Computed values

L21 TiRu₂Al by r2SCAN+rVV10 → volume 13.8 Å³/atom
Pb5 S5 Se2 Sn2 in R3m by DFT-LDA → volume 24.8 Å³/atom
orthorhombic NaBF₄, (001) biaxial strain, ε = +1% by DFT (PBE) → lattice constant a 7.004 Å, lattice constant b 6.377 Å, lattice constant c 6.900 Å, density 2.366 g/cm³, mean distance to the nearest neighbour 1.570 Å, shortest distance from B to its first shell of neighbours 1.416 Å; vs experiment: NaBF4 (Cmcm): a = 6.842, b = 6.272, c = 6.795 Å (293 K, synchrotron powder XRD, on the paper's own axes); unstrained NaBF4 (orthorhombic, Cmcm): density = 2.47 g/cm³
C1 Hf1 O6 Si1 in P1 by HSE06@PBE → theoretical band gap 6.79 eV